Calculations on Be2AlAsSe2 (Pmn21) with r2SCAN yield a mean atomic volume of 19.1 Å³ per atom.
With r2SCAN, we obtain for Rb2NbO3F (Cm) a mean atomic volume of 16.6 Å³ per atom.
With r2SCAN, we obtain for CaBeO2 (I-42d) a mean atomic volume of 10.1 Å³ per atom.
Calculations on TiH (Fm-3m) with r2SCAN yield a mean atomic volume of 9.1 Å³ per atom.
Calculations on HfO(ClO2)2 (I212121) with r2SCAN yield a mean atomic volume of 16.3 Å³ per atom.
With r2SCAN, we obtain for NaZnInTe3 (Cc) a mean atomic volume of 35.0 Å³ per atom.
Calculations on Na3Bi4Sb (P4/mmm) with r2SCAN+rVV10 yield a mean atomic volume of 29.0 Å³ per atom.
With r2SCAN, we obtain for LiRh2P2 (I4/mmm) a mean atomic volume of 14.6 Å³ per atom.
With r2SCAN, we obtain for Ce3ThN4Te2 (P4mm) a mean atomic volume of 20.9 Å³ per atom.
With PBEsol, we obtain for MgHfOs2 (Fm-3m) a mean atomic volume of 15.8 Å³ per atom.
With PBEsol, we obtain for Cs2Sr2(CO3)3 (I213) a mean atomic volume of 15.6 Å³ per atom.
Calculations on Y4Nb3VO16 (P-4) with r2SCAN+rVV10 yield a mean atomic volume of 12.1 Å³ per atom.
Calculations on Dy2CoAs2 (P63/mmc) (nonmagnetic calculation) with r2SCAN yield a mean atomic volume of 20.4 Å³ per atom.
Calculations on La3PbN (Pm-3m) with PBEsol yield a mean atomic volume of 26.0 Å³ per atom.
With r2SCAN+rVV10, we obtain for Sb2O3 (Ama2) a mean atomic volume of 18.1 Å³ per atom. As measured, Sb2O3 (Fd-3m) has a volume of 17.17 Å³/atom (diffraction).
With r2SCAN, we obtain for Li2CaSi (Fm-3m) a mean atomic volume of 17.6 Å³ per atom.
Calculations on YbAg5 (P6/mmm) with r2SCAN yield a mean atomic volume of 20.5 Å³ per atom.
Calculations on ZrCl3 (P63/mcm) with PBE yield a mean atomic volume of 34.4 Å³ per atom. Experiment gives ZrCl3 (C2/m) a volume of 40.84 Å³/atom (diffraction).
With r2SCAN+rVV10, we obtain for Ba2P2S6 (P21/c) a mean atomic volume of 25.5 Å³ per atom. When it is measured, the volume is 25.44 Å³/atom (diffraction).
With r2SCAN+rVV10, we obtain for HBO2 (P212121) a mean atomic volume of 6.8 Å³ per atom. When HBO2 (P21/c) is measured, the volume is 8.88 Å³/atom (diffraction).
With r2SCAN, we obtain for NeRh4P12 (Im-3) a mean atomic volume of 15.3 Å³ per atom.
With r2SCAN+rVV10, we obtain for RaSrAs2 (P-6m2) a mean atomic volume of 35.0 Å³ per atom.
Calculations on KNO3 (R3m) with r2SCAN+rVV10 yield a mean atomic volume of 14.2 Å³ per atom. As measured, it has a volume of 15.53 Å³/atom (298 K, diffraction).
With rev-vdW-DF2, we obtain for ZnBe2I4Br2 (Ibam) a mean atomic volume of 33.4 Å³ per atom.